Calculated properties

With r²SCAN+rVV10, we obtain for Y15Bi4Mg5AsSe15 [P4/mmm, No. 123] a net magnetization of 0.00 μB per atom.
Calculations on FeTaO4 (iron(III) tantalate) [I41md, No. 109] with r²SCAN+U yield a lowest optical phonon frequency at Γ of 92 cm-1.
Calculations on LaAlN2 [P212121, No. 19] with GGA-PBEsol yield a formation energy per atom of -1.30 eV/atom.
Calculations on AlSnSbTe [R3m, No. 160] with r²SCAN+rVV10 yield a net magnetization of 0.00 μB per atom.
With r²SCAN+rVV10, we obtain for ordered InSe0.5S0.5 [Cc, No. 9] an average volume per atom of 25.5 Å³ per atom.
With harmonic phonons (r²SCAN+rVV10, with PBEsol+U's Born charges), we obtain for AgCrP2S6 (silver chromium thiophosphate) [P-31c, No. 163] a lowest zone-center optical phonon frequency from r2SCAN (imaginary modes shown as negative) of 23 cm-1, a maximum Γ-point phonon frequency ω_max (r²SCAN, no non-analytic term correction) of 572 cm-1, a minimum r2SCAN phonon frequency at cell-doubling zone-boundary points (negative if imaginary) of 16 cm-1, a r2SCAN most negative phonon frequency (0 if no imaginary modes) of 0 cm-1, a maximum phonon energy ħω_max (r²SCAN) of 586 cm-1 and a mode-averaged phonon frequency ω_avg from the r2SCAN meta-GGA of 261 cm-1. When AgCrP2S6 (P2/c) is measured, the highest zone-centre phonon is 656.8 cm⁻¹ (Raman scattering).
Calculations on BaMn2O3 [Immm, No. 71] with r²SCAN+U yield an average linear thermal expansion coefficient at 300 K from r2SCAN+U in the full quasi-harmonic approximation of 13.0 ppm/K and a fraction of the positive contribution to thermal expansion canceled by modes with negative Grüneisen parameters at 300 K (r2SCAN+U) of 0.00 %.
With rev-vdW-DF2, we obtain for MgBeNF [R-3m] a calculated density of 3.01 g/cm³ and a ΔE vs. competing phases of 64 meV/atom.
Calculations on Al2TiO5 (aluminum titanate) [Cc, No. 9] with HSE yield a formation energy per atom of -3.15 eV/atom. Experimentally, Al2TiO5 (Cmcm) has a formation enthalpy of -2625.5 kJ/mol, or -3.4014 eV/atom (298 K).
With r²SCAN, we obtain for CdGe4Si4S [R3m, No. 160] a formation energy per atom of -0.12 eV/atom.
Calculations on Pt5Te6 [R-3m, No. 166] with r²SCAN+D4 yield an average volume per atom of 23.5 Å³ per atom.
With r²SCAN, we obtain for LiLaAlSbO6 [P312, No. 149] a calculated density of 5.52 g/cm³, a ΔE vs. competing phases of 46 meV/atom and an energy of cohesion of 5.56 eV/atom.
Calculations on the (110) surface of Y4CoSc3W4O24 [Cc] (no spin) with r²SCAN+rVV10 (remark: may be polar) yield a surface energy of 1.62 J/m².
With GGA-PBEsol, we obtain for YNiAs [P63/mmc, No. 194] a net magnetization of 0.00 μB per atom.
Calculations on Li4Ba3As4 [Immm, No. 71] with r²SCAN yield a formation energy per atom of -1.12 eV/atom.
Calculations on wolframite-type FeVO4 [P2/c] with r²SCAN+U yield a site magnetic moment (max.) of 3.90 μ_B, a volume magnetization μ0M of 0.00 T and a FM stabilisation energy against the most favourable competing order of -28 meV per magnetic atom. Measurements on FeVO4 (P-1) find an ordered moment of 4.51 μB (for Fe, the largest of three sites, along the ellipse's major axis, at 2 K, by neutron diffraction).